Benchmark for C6H11Cd2Cl5N2O3 (P-1)

### Volume
| source | value | notes |
|---|---|---|
| lab | 13.33 Å³/atom | 296 K, diffraction |
| r2SCAN+rVV10 | 12.64 Å³/atom | calculated |